DFT results

Cd2Zn5S4Se3 (R3m, no. 160); DFT (LDA); theoretical smallest direct gap: 0.464 eV
beta-diarsenic tritelluride (R-3m, no. 166), biaxial ε∥ = -1.6%, (0001) plane; r²SCAN+rVV10; theoretical smallest direct gap: 0.407 eV [expt.: unstrained As2Te3 (monoclinic, C2/m): band gap 1.0 eV (0 K)]
Mg2SnSiN4 (I-42m), at 20 GPa; hybrid DFT (HSE06); theoretical smallest direct gap: 3.943 eV
GaAl5SbAs5 (P3m1, no. 156), biaxial ε∥ = -4.5%, (0001) plane; GW (G0W0 from HSE06); theoretical smallest direct gap: 1.439 eV
Sb4O2S2TeSe (Cm, no. 8); optB86b-vdW; theoretical smallest direct gap: 0.690 eV
greenockite (cadmium monosulfide), uniaxial [0001] strain of -1%; hybrid DFT (HSE06); theoretical smallest direct gap: 2.251 eV [expt.: unstrained CdS (wurtzite, P63mc): band gap 2.42 eV (at Γ)]
AgCdAlS3 (Cm, no. 8); DFT (r2SCAN); theoretical smallest direct gap: 1.454 eV
BaSrB2Se5 (P1, no. 1), using the BaSrB2S5 cell parameters; RS-DDH; theoretical smallest direct gap: 3.127 eV
CuGa5Te8 (P-42m, no. 111); ωB97X; theoretical smallest direct gap: 5.242 eV
LiSr2AgO4 (P4/mmm, no. 123), uniaxial [001] strain of -3%; HSEsol; theoretical smallest direct gap: 2.431 eV; energy relative to the unstrained cell: 6.658 meV/atom; uniaxial stress, positive in tension: -5.380 GPa
AlInWO6 (P312, no. 149); PBE0; theoretical smallest direct gap: 4.691 eV
RbTl2NbSe4 (I-42m, no. 121); DD-RSH-CAM; theoretical smallest direct gap: 3.100 eV
InGa4As2P3 (R3m, no. 160); DD-r²SCANH; theoretical smallest direct gap: 1.642 eV
SrAc2S2H4 (I4/mmm, no. 139); DFT-PBEsol; theoretical smallest direct gap: 1.794 eV
bismuth oxyselenide (I4/mmm, no. 139); PBE0; theoretical smallest direct gap: 2.825 eV
magnesium germanium nitride (I-42d, no. 122), under 9 GPa; RS-DDH; theoretical smallest direct gap: 4.667 eV [expt.: MgGeN2 (Pna21): band gap 4.28 eV (film, optical transmittance)]
NaTl2GaF6 (P-3m1, no. 164); hybrid DFT (HSE06); theoretical smallest direct gap: 6.119 eV
Hg2SnSiP4 (I-4, no. 82); r²SCANh; theoretical smallest direct gap: 1.326 eV
Ba4Y3BiO10 (P1, no. 1); hybrid DFT (HSE06); theoretical smallest direct gap: 4.427 eV
2H-aluminum monophosphide, biaxially strained by +2% in the (0001) plane, cell otherwise fixed; TASK; theoretical smallest direct gap: 3.465 eV [expt.: unstrained AlP (F-43m): smallest direct gap 3.62 eV]
chalcopyrite silver thioaluminate, under 1.5 GPa; DFT (r2SCAN); theoretical smallest direct gap: 2.589 eV [expt.: AgAlS2 (I-42d): band gap 3.19 eV (the energy of the direct band-edge exciton, at 300 K, by thermoreflectance spectroscopy, on a single crystal)]
2H delafossite silver aluminium oxide, applied [11-20]–[0001] shear of +2.25%; DSH; theoretical smallest direct gap: 4.606 eV
calcium thioaluminate (R-3m, no. 166); HSE06+D3; theoretical smallest direct gap: 2.787 eV [expt.: CaAl2S4 (Fddd): band gap 4.83 eV (single crystal, 13 K, optical absorption)]
BaWSe4 (I41/amd, no. 141), biaxially strained by +2% in the (001) plane, cell otherwise fixed; hybrid DFT (HSE06); theoretical smallest direct gap: 1.803 eV
MgZn2S3 (I-4m2, no. 119), applied [001]–[110] shear of +1.5%; hybrid DFT (HSE06); theoretical smallest direct gap: 3.642 eV
ZrTi2O6 (Cm, no. 8), under 10 GPa; AK13; theoretical smallest direct gap: 3.394 eV
SO3 (Pnna); hybrid DFT (HSE06); theoretical smallest direct gap: 4.529 eV
NaLuO2 (P63/mmc, no. 194), uniaxial [1-100] strain of -2%; DFT (r2SCAN); theoretical smallest direct gap: 4.145 eV
SnHf2SiO8 (Immm, no. 71); DFT (r2SCAN); theoretical smallest direct gap: 2.749 eV
burnt lime, biaxial ε∥ = -1%, (110) plane; DFT (r2SCAN); theoretical smallest direct gap: 4.513 eV [expt.: unstrained CaO (NaCl type, Fm-3m): smallest direct gap 6.88 eV (single crystal, 2 K, direct gap at X point)]
CsRbTe (P4/nmm, no. 129), biaxial ε∥ = +1.5%, (001) plane; hybrid DFT (HSE06); theoretical smallest direct gap: 2.612 eV
La4Se5S (P-1, no. 2); DFT (LDA); theoretical smallest direct gap: 1.674 eV